Simulation summary

rhombohedral In₂Ga₂AlAs₅ (indium gallium aluminum arsenide) [R3m] | PET-OMAD-S (machine-learned potential) | elastic stiffness constant C44 25.61 GPa | isotropic Poisson ratio (VRH) 0.285 | Vickers hardness (empirical model) 4.458 GPa | polycrystalline longitudinal sound velocity 4.376 km/s | transverse sound velocity vt of the polycrystalline aggregate 2.399 km/s | ΘD (elastic) 272.5 K
K2CdGeO4 [I-4] | SevenNet-l3i5 (machine-learned potential) | elastic stiffness constant C44 26.02 GPa | isotropic Poisson ratio (VRH) 0.356 | polycrystalline longitudinal sound velocity 4.069 km/s | transverse sound velocity vt of the polycrystalline aggregate 1.926 km/s | ΘD (elastic) 248.1 K
KPbSb [P63mc] | PET-MAD-S 1.6+D3(BJ) (machine-learned potential) | elastic stiffness constant C44 17.35 GPa | isotropic Poisson ratio (VRH) 0.247 | polycrystalline longitudinal sound velocity 2.701 km/s | transverse sound velocity vt of the polycrystalline aggregate 1.566 km/s | ΘD (elastic) 155.3 K
chalcopyrite CuInSe2 [I-42d] | GGA-PBEsol | elastic stiffness constant C44 31.97 GPa | isotropic Poisson ratio (VRH) 0.340 | polycrystalline longitudinal sound velocity 4.008 km/s | transverse sound velocity vt of the polycrystalline aggregate 1.972 km/s | ΘD (elastic) 228.1 K [experimental value: Poisson's ratio 0.35 (polycrystal, 295 K, from pulse-echo speeds of sound), longitudinal speed of sound 3.77 km/s (diamond-like, literature experiment), transverse speed of sound 2.1 km/s (diamond-like, literature experiment), Debye temperature 221.9 K (chalcopyrite)]
Zr2RuN3 [P-3m1] | PET-OMat-S (machine-learned potential) | elastic stiffness constant C44 157.9 GPa | isotropic Poisson ratio (VRH) 0.277 | polycrystalline longitudinal sound velocity 7.435 km/s | transverse sound velocity vt of the polycrystalline aggregate 4.130 km/s | ΘD (elastic) 612.2 K
hexagonal Na₂Zn₂GeSn [P6̄m2] | r²SCAN | elastic stiffness constant C44 15.84 GPa | isotropic Poisson ratio (VRH) 0.241 | polycrystalline longitudinal sound velocity 3.384 km/s | transverse sound velocity vt of the polycrystalline aggregate 1.976 km/s | ΘD (elastic) 235.4 K
trigonal Cd₃Zn₃S₅Se [P3m1] | PET-OMAD-S (machine-learned potential) | elastic stiffness constant C44 19.52 GPa | isotropic Poisson ratio (VRH) 0.341 | polycrystalline longitudinal sound velocity 4.452 km/s | transverse sound velocity vt of the polycrystalline aggregate 2.185 km/s | ΘD (elastic) 259.0 K
SrZnC2O6 [R-3] | SevenNet-l3i5+D3(BJ) (machine-learned potential) | elastic stiffness constant C44 29.33 GPa | isotropic Poisson ratio (VRH) 0.347 | polycrystalline longitudinal sound velocity 5.733 km/s | transverse sound velocity vt of the polycrystalline aggregate 2.773 km/s | ΘD (elastic) 407.9 K